compound & space group & observed & functional & remark & calculated electronic band gap [eV] \\
\hline
orthorhombic Er4HgS2 & Cmcm, orthorhombic & - & r²SCAN & 4f levels left out & 0.00 \\
monoclinic Cd2InLiSe4 & Cm, monoclinic & - & r²SCAN & - & 1.23 \\
PbTi3O7 & P21/m & - & DD-RSH-CAM with spin-orbit coupling & - & 4.03 \\
tetragonal ordered Ag2Te0.5S2.5 & I4/m, tetragonal & - & TASK & - & 0.00 \\
cubic O20Sb12Zr & I23, cubic & - & r²SCANh & - & 3.35 \\
HoScO3 & Pnma & HoScO3 (Pnma): band gap 5.95 eV (film, ellipsometry) & HSE06 & 4f levels left out & 6.40 \\
In2AlN3 & Cmc21 & - & r²SCAN & - & 1.36 \\
cubic As6Sc8Se & Fm-3m, cubic & - & r²SCAN & - & 0.00 \\
triclinic P4RuSi4 & P1, triclinic & band gap 1.9 eV (powder, diffuse reflectance) & HSE06 & - & 2.24 \\
tetragonal Ag2GaInTe4 & I-4, tetragonal & AgGa0.5In0.5Te2 (alloy, I-42d): band gap 1.12 eV (film, 295 K, optical absorption edge) & DD-RSH-CAM with spin-orbit coupling & - & 1.18 \\
tetragonal AuTl8 & I4/mmm, tetragonal & - & r²SCAN & - & 0.00 \\
BaS & Pm-3m & BaS (Fm-3m): band gap 3.78 eV & PBE0 & - & 3.13 \\